At the SevenNet-0+D3(BJ) (machine-learned potential) level, InAlSb2 [R3m] shows a volume of 32 Å³/atom. According to r2SCAN, InAlN2 [P3m1] (+0.75% uniaxial strain along [0001]) has a volume of 13 Å³/atom. According to LAK, GeLi2O6Te [No. 146] (+2% biaxial strain in the (0001) plane) has a volume of 10 Å³/atom. At the PBE level, α-cristobalite silica shows a volume of 15 Å³/atom. In experiments on it, the volume is 14.35 Å³/atom (diffraction). According to r2SCAN, 4H-silicon carbide (+3% biaxial strain in the (0001) plane) has a volume of 11 Å³/atom. Measurements on unstrained SiC (24-layer polytype, R3m) find a volume of 10.37 Å³/atom (diffraction). At the PBEsol level, AsGaInN [No. 156] (+3% uniaxial strain along [0001]) shows a volume of 19 Å³/atom. According to r2SCAN+rVV10, O1-nickel dioxide [No. 164] has a volume of 10 Å³/atom. At the PET-OMat-S (machine-learned potential) level, monoclinic zirconia (-1.5% biaxial strain in the (010) plane) shows a volume of 12 Å³/atom. Experiment gives unstrained ZrO2 (P21/c) a volume of 11.70 Å³/atom (diffraction). At the LDA level, spinel Y2CdS4 [Fd-3m] (+1% biaxial strain in the (001) plane) shows a volume of 24 Å³/atom. According to PBEsol, hafnium titanate (HfTiO4) [No. 12] (+1.6% biaxial strain in the (001) plane) has a volume of 13 Å³/atom. At the PBE level, Co5Fe8Ni3 [No. 10] shows a volume of 11 Å³/atom. According to PBE, Pt2Pd2GeSi3 [Pm] has a volume of 16 Å³/atom. At the GFN1-xTB (tight binding) level, gray tin (tin) (-1% biaxial strain in the (111) plane) shows a volume of 34 Å³/atom. Experiment gives unstrained Sn (Fd-3m) a volume of 34.19 Å³/atom (diffraction). At the PBEsol level, NiSiV [No. 216] (+4.5% biaxial strain in the (111) plane) shows a volume of 14 Å³/atom. At the PBE level, HfSi4Ti [No. 38] (-1.2% biaxial strain in the (010) plane) shows a volume of 15 Å³/atom. At the r2SCAN level, AgInTe2 [I-42d] shows a volume of 34 Å³/atom. Experiment gives it a volume of 33.02 Å³/atom (diffraction). At the PBE+U level, Mg4GdCu [Cmmm] shows a volume of 23 Å³/atom. According to PBE, HfZrO4 [I41/a] (+1.5% biaxial strain in the (001) plane) has a volume of 12 Å³/atom. At the PET-OMat-S (machine-learned potential) level, LaNaO6Zr2 [No. 225] shows a volume of 14 Å³/atom. At the WC level, Cd2S3Sr [No. 65] shows a volume of 25 Å³/atom. At the r2SCAN level, Ge2Si [No. 119] (-1% biaxial strain in the (001) plane) shows a volume of 21 Å³/atom. At the PBE level, Ta2NbN3 [Cm] (-1.6% biaxial strain in the (001) plane) shows a volume of 11 Å³/atom. At the LDA level, TiSnS4 [Imma] shows a volume of 21 Å³/atom. According to PBE+D3(BJ), AlBAs2 [P-3m1] has a volume of 17 Å³/atom.